Computed values

r2SCAN+U run on LTO La2CuO4 finished: mean atomic volume = 14 Å³ per atom [expt.: volume 13.58 Å³/atom (diffraction)]
hybrid DFT (HSE06) run on CsRaLaMoO6 in F-43m finished: mean atomic volume = 16 Å³ per atom
DFT (r2SCAN) run on W2MnB2 in P4/mbm finished: mean atomic volume = 11 Å³ per atom [expt.: volume 10.58 Å³/atom (diffraction)]
DFT (r2SCAN) run on BaAu3GaS4 in Pna21 finished: mean atomic volume = 26 Å³ per atom